Simulation summary

Crystal & Symmetry & Theory & Result & lab value \\
\hline
SrI2 & Pnma & PBE & volume 44.9 Å³ per atom & volume 42.38 Å³/atom (diffraction) \\
Be3Li2KP3 & P-31m & r2SCAN+rVV10 & shear modulus 40.3 GPa; Young's modulus 97.1 GPa & - \\
FrSb3F10 & Cm & r2SCAN+rVV10 & density 4.85 g/cm³; energy above competing phases 38 meV/atom & - \\
Bi2I3Cl3 & Fdd2 & HSE06 & theoretical least direct gap 3.54 eV & - \\